| Crystal | Symmetry | Case | experimental value | Method | Remark | Result |
|---|---|---|---|---|---|---|
| chalcopyrite cadmium tin arsenide | - | +1.5% biaxial strain parallel to (001) | - | DFT-PBEsol | - | ΔE vs. the undeformed cell 2.423 meV per atom; average in-plane stress (σ_xx + σ_yy)/2 (tensile > 0) 0.956 GPa |
| Ba4BiO6 | R-3c | +1.2% biaxial strain in the (10-10) plane | - | DFT-r2SCAN | - | c-axis lattice parameter 13.13 angstrom; density ρ 6.665 g cm⁻³; mean nearest-neighbour distance 2.457 angstrom; d_min(O–first shell) 2.284 angstrom; distance from oxygen to the furthest atom in its first coordination sphere 2.291 angstrom; out-of-plane strain normal to (10-10) -1.149 % |
| Cu2CdSiS3Se | Cm | - | - | DFT-PBEsol | - | calculated lowest direct bandgap 0.864 eV |
| CrFeH | #51 | (100) biaxial strain, ε_∥ = +1.5%, ε_⊥ = 0 | - | optB88-vdW | - | mean density of states in a window of roughly ±0.2 eV centred on E_F 0.844 states/eV per atom; ΔE vs. the undeformed cell 7.135 meV per atom; average in-plane stress (σ_xx + σ_yy)/2 (tensile > 0) 8.937 GPa |
| C2H12Ga2N2 | #14 | - | - | r2SCAN+rVV10 | - | electron effective mass 1.11 mₑ |
| CdMnSn | #129 | - | - | r2SCAN+rVV10 | not the ground state | mean density of states in a window of roughly ±0.4 eV centred on E_F 0.462 states/eV per atom; maximum local spin moment 4.074 μB |
| TiTa4 | #69 | - | - | DFT-PBEsol | - | mean density of states in a window of roughly ±0.2 eV centred on E_F 1.529 states/eV per atom |
| NbCr3Al2C2 | #156 | -3% biaxial strain parallel to (0001) | - | PET-MAD-S 1.6 (machine-learned potential) | - | atomic volume 11.4 Å^3/atom |
| ordered Ba0.5Sr0.5Al2Ge2 | #65 | applied [100]–[001] shear of +3% | - | PET-OMat-S (machine-learned potential) | doubtful: it relaxed to a cell whose proportions differ from the given one's by over 8% | ΔE vs. the undeformed cell 1.572 meV per atom; stress in shear 0.780 GPa |
| YB | #63 | - | - | SCAN | - | atomic volume 18.3 Å^3/atom |
| CSi5 | #155 | - | - | DFT-r2SCAN | - | stiffness matrix element C33 251.2 GPa; stiffness matrix element C44 63.96 GPa; ν_H 0.191; empirically predicted hardness H_V 12.66 GPa; speed of sound (longitudinal, polycrystalline) 9.203 km s⁻¹; transverse wave speed c_T in a polycrystalline solid 5.688 km s⁻¹ |
| MnPtZn2 | #123 | under 2.5 GPa pressure | - | DFT-r2SCAN | - | unit cell dimension a 3.787 angstrom; c-axis lattice parameter 3.905 angstrom; density ρ 11.29 g cm⁻³; mean nearest-neighbour distance 2.678 angstrom; average nearest-neighbor distance at the 12-coordinate Zn site 2.706 angstrom |
| ordered Sc2Te0.5Se2.5 | #5 | [100] axis strained uniaxially by +1.2% | - | DFT-PBEsol | - | atomic volume 24.6 Å^3/atom |
| ordered Cd0.2Hg0.6Mg0.2Se | #44 | under 3 GPa pressure | - | DFT-r2SCAN | - | atomic volume 27.3 Å^3/atom |
| ordered BiInSe1.5Te1.5 | #160 | - | - | DFT-HSE06 | - | calculated lowest direct bandgap 1.146 eV |
| La2CCl2 | #164 | - | - | r2SCAN+D3(BJ) | - | harmonic average of the effective mass of holes over crystal directions 2.167 mₑ; G_H 17.80 GPa; E_Hill 45.60 GPa; stiffness matrix element C11 95.11 GPa; stiffness matrix element C12 38.24 GPa |
| BaBi2Sc2Se7 | #155 | - | - | DFT-HSE06 | - | calculated lowest direct bandgap 2.942 eV |
| α-silver gallium oxide | - | +2.25% biaxial strain parallel to (0001) | unstrained AgGaO2 (3-layer polytype, R-3m): band gap = 2.5 eV (powder, diffuse reflectance) | TPSSh | - | calculated E_g 1.43 eV |
| Pt5Ni4Co | #123 | - | - | DFT-PBEsol | - | mean density of states in a window of roughly ±0.2 eV centred on E_F 1.433 states/eV per atom; spin polarization ratio near the Fermi energy -42.51 %; maximum local spin moment 1.867 μB |
| HfZrSn2S8 | C2/m | -2.4% biaxial strain in the (001) plane | - | DFT-r2SCAN | - | harmonic average of the effective mass of holes over crystal directions 0.663 mₑ; ΔE vs. the undeformed cell 9.654 meV per atom; average in-plane stress (σ_xx + σ_yy)/2 (tensile > 0) -2.779 GPa |
| C18H14O2Se2 | #2 | +1.5% biaxial strain parallel to (010) | - | r2SCAN+D3(BJ) | doubtful | electron effective mass 1.28 mₑ |
| KF | Fm-3m | - | static permittivity = 5.46 (tabulated) | DFT-PBEsol | - | static ε_r 6.1 |
| WIr4 | I4/m | - | - | DFT-HSE06 | - | calculated E_g 0.00 eV |
| ordered In0.75Ga0.25P | #38 | +1.5% biaxial strain parallel to (001) | - | DFT-PBEsol | without LO-TO splitting | maximum zone-center phonon frequency (no LO-TO splitting) 334 cm^-1 |
| ordered Mg0.6Cd0.2Zn0.2Se0.2Te0.8 | #8 | - | - | DFT-PBEsol | - | θ_D from elastic constants 188.5 K |
| MgCd2Zn6 | C2/m | - | - | SevenNet-0 (machine-learned potential) | - | lowest zone-center optical phonon frequency (negative if imaginary) 27.06 cm^-1 |
| In4NAs2Sb | R3m | - | - | MACE-MPA-0 (machine-learned potential) | - | formation enthalpy 0.05 eV atom⁻¹ |
| MgAgInSe2S | #1 | 50% unlike-species pairs, P1 ordering | - | DFT-HSE06 | - | formation enthalpy -0.84 eV atom⁻¹ |
| Ni5In2Sn | #139 | - | - | PET-OMat-S (machine-learned potential) | - | G_H 32.58 GPa; E_Hill 90.56 GPa; stiffness matrix element C11 143.0 GPa; stiffness matrix element C12 135.3 GPa; stiffness matrix element C13 129.5 GPa; stiffness matrix element C33 156.8 GPa |
| Lu2Pt5Si2 | #123 | - | - | PET-OMat-S (machine-learned potential) | without LO-TO splitting | maximum zone-center phonon frequency (no LO-TO splitting) 490 cm^-1 |
| Ni6CuAgIn4 | #139 | - | - | DFT-PBEsol | - | calculated E_g 0.00 eV |
| ordered Hg0.5Cd0.5S0.5Te0.5 | #160 | -2% biaxial strain parallel to (0001) | - | Stillinger-Weber (force field) | - | atomic volume 28.4 Å^3/atom |